{"formula": "W3Ta", "sg": "P2/m", "xc": "EAM (force field)", "volume [Å³ per atom]": 16.3}
{"formula": "Mn3Ag2Cu5", "sg": "P4/mmm", "case": "+1.6% biaxial strain in the (001) plane", "xc": "MACE-MPA-0 (machine-learned potential)", "volume [Å³ per atom]": 14.0}
{"formula": "TiHfSe4", "sg": "Imma", "xc": "DFT-PBE", "volume [Å³ per atom]": 24.3}
{"formula": "Hg2Cd2S3Se", "sg": "P3m1", "xc": "Stillinger-Weber (force field)", "volume [Å³ per atom]": 25.7}
{"formula": "Pb2GeSn", "sg": "P3m1", "xc": "DFT-PBE", "volume [Å³ per atom]": 34.8}
{"formula": "Si4GeSn3", "sg": "R3m", "case": "biaxial ε_∥ = +0.8%, (0001) plane", "xc": "DFT-PBE", "volume [Å³ per atom]": 26.8}
{"formula": "Fe2CoPd", "sg": "P4/mmm", "case": "+1.6% strain applied along the [100] axis", "xc": "MACE-MPA-0 (machine-learned potential)", "volume [Å³ per atom]": 13.0}
{"formula": "Ga7AlP8", "sg": "P3m1", "xc": "DFT-PBE", "volume [Å³ per atom]": 21.0}
{"formula": "HfZr3Se8", "sg": "P-43m", "case": "external pressure of 0.5 GPa", "xc": "DFT (LDA)", "volume [Å³ per atom]": 22.6}
{"formula": "InB5N6", "sg": "P-62m", "xc": "r²SCAN+D3(BJ)", "volume [Å³ per atom]": 10.3}
{"formula": "Mo3ReS8", "sg": "Imm2", "xc": "r²SCAN+D3(BJ)", "volume [Å³ per atom]": 17.8}
{"formula": "Ti4HfCN4", "sg": "R3m", "xc": "DFT-r2SCAN", "volume [Å³ per atom]": 10.1}
{"formula": "ReMoS2Te2", "sg": "P3m1", "case": "biaxial ε_∥ = +2%, (0001) plane", "xc": "optB88-vdW", "volume [Å³ per atom]": 22.0}
{"formula": "TiTaW2", "sg": "P4/mmm", "xc": "PW91", "volume [Å³ per atom]": 16.6}
{"formula": "Li2TaNbO6", "sg": "R3", "case": "-1.6% biaxial strain in the (0001) plane", "xc": "PET-MAD-S 1.6 (machine-learned potential)", "volume [Å³ per atom]": 10.3}
{"formula": "α-quartz silica", "sg": "P3221", "case": "-2% strain applied along the [0001] axis", "measured": "unstrained SiO2 (P3221): volume 12.54 Å³/atom (diffraction)", "xc": "MACE-MPA-0 (machine-learned potential)", "volume [Å³ per atom]": 13.2}
{"formula": "HgIn", "sg": "R-3m", "case": "biaxial ε_∥ = +1.2%, (0001) plane", "measured": "unstrained HgIn (R-3m): volume 24.25 Å³/atom (diffraction)", "xc": "DFT-PBEsol", "volume [Å³ per atom]": 24.9}
{"formula": "Ti2CuAl", "sg": "Pmmm", "xc": "PET-MAD-S 1.6 (machine-learned potential)", "volume [Å³ per atom]": 14.9}
{"formula": "beta-Y2Si2O7", "sg": "C2/m", "case": "+1.5% uniaxial strain along [010]", "measured": "unstrained Y2Si2O7 (C2/m): volume 12.91 Å³/atom (100 K, diffraction)", "xc": "DFT-PBE", "volume [Å³ per atom]": 13.4}
{"formula": "Al3P2As", "sg": "Imm2", "xc": "GFN1-xTB (tight binding)", "volume [Å³ per atom]": 21.4}
{"formula": "Ga5Sb3Bi2", "sg": "R3m", "xc": "DFT-PBE", "volume [Å³ per atom]": 31.4}
{"formula": "marcasite iron ditelluride", "case": "-2% strain applied along the [010] axis", "measured": "unstrained FeTe2 (Pnnm): volume 21.44 Å³/atom (diffraction)", "xc": "PET-OMat-S (machine-learned potential)", "volume [Å³ per atom]": 21.0}
{"formula": "VNbCB", "sg": "R3m", "xc": "DFT (LDA)", "volume [Å³ per atom]": 10.2}
{"formula": "Zn2TiGeO6", "sg": "R3", "xc": "MACE-MPA-0 (machine-learned potential)", "volume [Å³ per atom]": 10.3}
{"formula": "Ta2Nb2CN3", "sg": "P4/mmm", "case": "external pressure of 6 GPa", "xc": "DFT-r2SCAN", "volume [Å³ per atom]": 10.6}
{"formula": "2H-CuScO2", "sg": "P63/mmc", "case": "-1% biaxial strain in the (0001) plane", "measured": "unstrained CuScO2 (P63/mmc): volume 12.74 Å³/atom (290 K, diffraction)", "xc": "DFT-PBEsol", "volume [Å³ per atom]": 12.3}
{"formula": "SnGeSi4", "sg": "C222", "xc": "GFN1-xTB (tight binding)", "volume [Å³ per atom]": 23.8}
{"formula": "HfTaN2", "sg": "P-6m2", "case": "external pressure of 6 GPa", "xc": "rSCAN", "volume [Å³ per atom]": 10.8}
{"formula": "Hf2Ti3NbN6", "sg": "Cm", "xc": "DFT-r2SCAN", "volume [Å³ per atom]": 10.5}
{"formula": "Zn3SSeTe", "sg": "P3m1", "xc": "Stillinger-Weber (force field)", "volume [Å³ per atom]": 23.8}
{"formula": "hexagonal close-packed osmium", "measured": "volume 13.98 Å³/atom (diffraction)", "xc": "vdW-DF-cx", "volume [Å³ per atom]": 14.0}
{"formula": "CuSbOSe", "sg": "R3m", "case": "external pressure of 4 GPa", "xc": "PBE+D4", "volume [Å³ per atom]": 17.9}